First-principles data

When (H3O)4HfOsF12 (P-1) is calculated with r2SCAN+rVV10 (remark: the magnetic order is undecided), the max. atomic moment is 0.99 μ_B, the saturation magnetisation μ_0M_s is 0.08 T and the energy by which FM order is favored over the best competing order is 0.0 meV per magnetic atom.
When YFe2 (Fd-3m) is measured, the saturation moment per atom is 1 μB (10 K, saturation magnetisation). When YFe2 (cubic, Fd-3m) is measured, the ordered moment is 1.77 μB (for Fe, from net magnetization and neutron Y moment). When YFe2 (P63/mmc) is calculated with r²SCAN, the max. atomic moment is 2.66 μ_B, the saturation magnetisation μ_0M_s is 0.89 T, the magnitude of the spin polarisation P at the Fermi energy is 66 % and the energy by which FM order is favored over the best competing order is 16 meV per magnetic atom.
We ran r2SCAN+U+rVV10 on AgMg3Cr8F48 (P-1) (remark: the magnetic order is undecided) and found that its max. atomic moment is 0.85 μ_B, its saturation magnetisation μ_0M_s is 0.11 T and its energy by which FM order is favored over the best competing order is -1 meV per magnetic atom.
When Mn3Al4 (Immm) is calculated with revTPSS, the max. atomic moment is 2.40 μ_B, the saturation magnetisation μ_0M_s is 0.00 T, the magnitude of the spin polarisation P at the Fermi energy is 0.00 % and the energy by which FM order is favored over the best competing order is -21 meV per magnetic atom.
We ran r²SCAN on UNi2Ge2 (I4/mmm) and found that its max. atomic moment is 2.36 μ_B, its saturation magnetisation μ_0M_s is 0.00 T, its magnitude of the spin polarisation P at the Fermi energy is 0.00 % and its energy by which FM order is favored over the best competing order is -249 meV per magnetic atom.
We ran r²SCAN on La4PtCu3 (Pmm2) (remark: the magnetic order is undecided) and found that its max. atomic moment is 0.05 μ_B, its saturation magnetisation μ_0M_s is 0.02 T and its magnitude of the spin polarisation P at the Fermi energy is 3 %.
We ran r²SCAN on ZrTiGe (I4/mmm) and found that its max. atomic moment is 0.76 μ_B, its saturation magnetisation μ_0M_s is 0.00 T, its magnitude of the spin polarisation P at the Fermi energy is 0.00 % and its energy by which FM order is favored over the best competing order is -9.7 meV per magnetic atom.
When MgVO3 (Pnma) is calculated with r2SCAN+U, the max. atomic moment is 0.78 μ_B, the saturation magnetisation μ_0M_s is 0.00 T and the energy by which FM order is favored over the best competing order is -13 meV per magnetic atom.
In the lab, HfMn6Sn6 (P6/mmm) shows an ordered moment of 2.18 μB (powder, for Mn, 2 K, neutron diffraction). When HfMn6Sn6 (P6/mmm) is calculated with r²SCAN, the max. atomic moment is 3.58 μ_B, the saturation magnetisation μ_0M_s is 0.00 T, the magnitude of the spin polarisation P at the Fermi energy is 0.00 % and the energy by which FM order is favored over the best competing order is -29 meV per magnetic atom.
When Sr7Cu16MgO24 (C2) is calculated with r2SCAN+U, the max. atomic moment is 0.59 μ_B and the saturation magnetisation μ_0M_s is 0.00 T.
We ran HSE06 on Sr7Mn4GaSb4O24 (P1) and found that its max. atomic moment is 3.97 μ_B, its saturation magnetisation μ_0M_s is 0.02 T and its energy by which FM order is favored over the best competing order is -2 meV per magnetic atom.
We ran r2SCAN+D4 on Ag4Ta7(AsF6)F42 (P1) (remark: the magnetic order is undecided) and found that its max. atomic moment is 0.62 μ_B and its saturation magnetisation μ_0M_s is 0.05 T.
We ran r2SCAN+rVV10 on FeCd15Sn16As24P8 (P1) and found that its max. atomic moment is 3.16 μ_B, its saturation magnetisation μ_0M_s is 0.00 T and its energy by which FM order is favored over the best competing order is -4 meV per magnetic atom.
We ran r²SCAN on FeRh3 (I4/mmm) (remark: the magnetic order is undecided) and found that its max. atomic moment is 3.33 μ_B, its saturation magnetisation μ_0M_s is 0.00 T and its magnitude of the spin polarisation P at the Fermi energy is 0.00 %.
When Y3Ni6Zn5 (Immm) is calculated with r2SCANh, the max. atomic moment is 0.27 μ_B and the saturation magnetisation μ_0M_s is 0.03 T.
We ran r²SCAN on Zr2CrFe3 (Amm2) and found that its max. atomic moment is 2.61 μ_B, its saturation magnetisation μ_0M_s is 0.69 T, its magnitude of the spin polarisation P at the Fermi energy is 18 % and its energy by which FM order is favored over the best competing order is -44 meV per magnetic atom.
We ran r²SCAN on La2Ni (C2/m) (remark: the magnetic order is undecided) and found that its max. atomic moment is 0.08 μ_B, its saturation magnetisation μ_0M_s is 0.06 T and its magnitude of the spin polarisation P at the Fermi energy is 1 %.
We ran r²SCAN on YFeAl4 (P2_1/m) and found that its max. atomic moment is 1.86 μ_B, its saturation magnetisation μ_0M_s is 0.00 T, its magnitude of the spin polarisation P at the Fermi energy is 0.00 % and its energy by which FM order is favored over the best competing order is -72.1 meV per magnetic atom.
We ran r²SCAN on MgMnTiS4 (Imma) (remark: the magnetic order is undecided) and found that its max. atomic moment is 4.16 μ_B, its saturation magnetisation μ_0M_s is 0.42 T, its magnitude of the spin polarisation P at the Fermi energy is 100 % and its energy by which FM order is favored over the best competing order is 2 meV per magnetic atom.
When La2GdO3 (P-3m1) is calculated with HSE06 (remark: the magnetic order is undecided), the max. atomic moment is 6.93 μ_B, the saturation magnetisation μ_0M_s is 0.00 T and the energy by which FM order is favored over the best competing order is -5 meV per magnetic atom.
When GdNiIn5 (P4/mmm) is calculated with r²SCAN, the max. atomic moment is 7.16 μ_B, the saturation magnetisation μ_0M_s is 0.00 T, the magnitude of the spin polarisation P at the Fermi energy is 0.00 % and the energy by which FM order is favored over the best competing order is -18 meV per magnetic atom.
When Ag16RhSn7Te8S16 (P1) is calculated with r2SCAN+rVV10, the max. atomic moment is 0.28 μ_B, the saturation magnetisation μ_0M_s is 0.00 T and the energy by which FM order is favored over the best competing order is -10 meV per magnetic atom.
We ran r²SCAN on LaFeNi8Ge4 (I4/mcm) and found that its max. atomic moment is 2.82 μ_B, its saturation magnetisation μ_0M_s is 0.00 T, its magnitude of the spin polarisation P at the Fermi energy is 0.00 % and its energy by which FM order is favored over the best competing order is -63 meV per magnetic atom.
When CaMnSi2O6 (C2/c) is calculated with r2SCAN+U, the max. atomic moment is 4.22 μ_B, the saturation magnetisation μ_0M_s is 0.00 T and the energy by which FM order is favored over the best competing order is -9 meV per magnetic atom.